Calculated properties

r2SCAN+rVV10 predicts that BiAsPoO2 (No. 14) has a formation energy of -0.82 eV/atom. r2SCAN+rVV10 predicts that ZnCoS2 (No. 156) has a density of 4.19 g/cm³, an energy above competing phases of 30 meV/atom and a cohesive energy of 3.91 eV/atom. r2SCAN meta-GGA gives La2ThAl3 (No. 63) a formation energy of -0.39 eV/atom. r2SCAN meta-GGA predicts that Ca2BN2F (No. 129) has a volume of 13.6 Å³/atom. In experiments on Ca2BN2F (Pnma), the volume is 13.91 Å³/atom (diffraction).